Calculated properties

At the WC level, Ti4Mn3Rh (P4/mmm) shows an electronic density of states near the Fermi level (within about 0.4 eV) of 0.893 states/eV per atom. Experimentally, Ga2Gd (P6/mmm) has a volume of 21.30 Å³/atom (diffraction). At the PET-OMat-S (machine-learned potential) level, Ga2Gd (No. 191) shows an atomic volume of 22 Å³ per atom. At the PET-OMat-S (machine-learned potential) level, NiFeGe2 (No. 191) (1/1 SL) shows a C44 of 60.25 GPa, a ν_H of 0.281, an aggregate compressional wave velocity V_P of 5.399 km/s, a polycrystalline transverse sound velocity of 2.982 km/s and an elastic-constant Debye temperature T_D of 407.0 K. According to DFT-LDA, VRu2Zn (P4/mmm) has an electronic density of states near the Fermi level (within about 0.4 eV) of 0.721 states/eV per atom. According to WC, CuAg (No. 65) has an electronic density of states near the Fermi level (within about 0.4 eV) of 0.279 states/eV per atom. At the hybrid DFT (HSE06) level, Pt6SnPb (Fm-3m) (1 + 1 superlattice) shows a calculated E_gap of 0.0 eV. According to DFT (r2SCAN), MgZn3Hg2Te2Se4 (Cm) has an electron effective mass of 0.09 m₀. According to BEEF-vdW, a sheet of Mn2Ga2Se5 (two layers, parallel, Se over a deeper Se) has an E_vac − E_F of 4.3 eV.